Compound, Space group, Functional, Volume [Å³ per atom], lab value
TiTaNi₂Al₄, Pmm2, PBEsol, 14.2, -
LaCuGa₃, Fmm2, PBEsol, 18.6, "LaCuGa3 (I4mm): volume = 19.17 Å³/atom (293 K, diffraction)"
La₃Au₃Al₄Ga₂, Cm, PET-OMat-S (machine-learned potential), 22.6, -
PdCuBr6, C2/m, rVV10, 27.5, -